{"compound": "tetragonal ordered Ga₀.₅Al₀.₅N", "space_group": "P4/mmm", "system": "(110) facet, thickness t = 4.1 Å", "method": "PBE+D3(BJ)", "conduction band minimum below the vacuum level [eV]": 3.2}
{"compound": "tetragonal ordered In₀.₅Al₀.₅N", "space_group": "I-42d", "system": "neutral missing Al atom, 32-atom cell, chemical potentials of the pure elements", "method": "PBEsol", "defect formation enthalpy ΔH_f [eV]": 9.6}
{"compound": "trigonal Ge1 N6 Si2 Zn3", "space_group": "P31m", "system": "(10-10) facet, thickness t = 4.7 Å", "method": "PET-MAD-S 1.6+D3(BJ) (machine-learned potential)", "surface formation energy [J/m^2]": 1.8}
{"compound": "Na2NiGaF7", "space_group": "Imma", "method": "PBEsol", "remark": "not the ground state", "formation energy per atom [eV per atom]": -2.4}
{"compound": "hexagonal Mo1 P1", "space_group": "P-6m2", "method": "PBE", "a [Å]": 3.243, "unit cell dimension c [Å]": 3.196, "calculated density [g/cc]": 7.240, "mean distance to the closest neighbouring atom [Å]": 2.461, "minimum interatomic distance [Å]": 2.461, "lab value": "a = 3.23, c = 3.2 Å (WC type), density 7.34 g/cm³ (hexagonal, 298 K)"}
{"compound": "zinc-blende MgSe", "system": "(110) facet, thickness t = 12.6 Å", "method": "PBEsol", "theoretical min. direct gap [eV]": 2.701, "lab value": "bulk MgSe (zinc blende, F-43m): band gap 4.05 eV (300 K)"}
{"compound": "PbGeSSe", "space_group": "Pmn21", "system": "(100) surface, 6.1 Å film", "method": "revTPSS", "remark": "doubtful: it includes the strain energy of another functional's geometry", "surface formation energy [J/m^2]": 0.4}
{"compound": "monoclinic Mo2 S1 Se7 W2", "space_group": "Pm", "system": "P substituting for Se (site 5 of 7), site fraction 1/14", "method": "optB88-vdW", "remark": "doubtful: it includes the strain energy of another functional's geometry", "energy of substitution [eV]": 1.2}
{"compound": "monoclinic Bi1 Sb1 Te3", "space_group": "P2₁/m", "method": "PBE+D3(BJ)", "mean layer spacing [Å]": 10.06}
{"compound": "FeVO₄-II", "method": "vdW-DF-cx", "remark": "not the ground state; doubtful: the moment doesn't fit the electron count, so bands are partly filled on this k-mesh", "largest local spin magnetic moment μ_spin [μ_B]": 3.946, "lab value": "FeVO4 (P-1): ordered moment 4.51 μB (for Fe, the largest of three sites, along the ellipse's major axis, at 2 K, by neutron diffraction)"}
{"compound": "monoclinic Cd2 Hg1 Mg1 S2 Se2", "space_group": "Pm", "method": "RPBE", "theoretical electronic band gap [eV]": 1.0}
{"compound": "Cr1 Ge1 Te3", "system": "two-dimensional (2D) nanosheet", "method": "revTPSS", "ionization potential [eV]": 4.9}
{"compound": "trigonal Cl3 Fe1", "space_group": "P312", "system": "two-dimensional (2D) nanosheet, thickness of 2 layers", "method": "rev-vdW-DF2", "conduction band minimum below the vacuum level [eV]": 7.0}
{"compound": "orthorhombic ordered CdS₀.₂Se₀.₈", "space_group": "Imm2", "system": "neutral missing Cd atom (next to 4 Se), 30-atom cell, chemical potentials of the pure elements", "method": "r²SCAN+D3(BJ)-ATM", "remark": "doubtful: it includes the strain energy of another functional's geometry", "defect formation enthalpy ΔH_f [eV]": 4.0}
{"compound": "rhombohedral In2 Nb1 O6 V1", "space_group": "R-3", "method": "PET-OMat-S (machine-learned potential)", "remark": "doubtful: it relaxed to a cell whose proportions differ from the given one's by over 8%", "bulk elastic modulus [GPa]": 113}
{"compound": "La3YO6", "space_group": "P3m1", "system": "F substituting for O (site 2 of 6), 5.56% F", "method": "HSE06", "remark": "doubtful: the moment doesn't fit the electron count, so bands are partly filled on this k-mesh", "theoretical max. energy gap near E_F [eV]": 5.047, "theoretical energy separation between the highest filled and lowest empty states [eV]": 0.000, "M_tot per cell [μ_B]": 0.500, "largest local spin magnetic moment μ_spin [μ_B]": 0.034}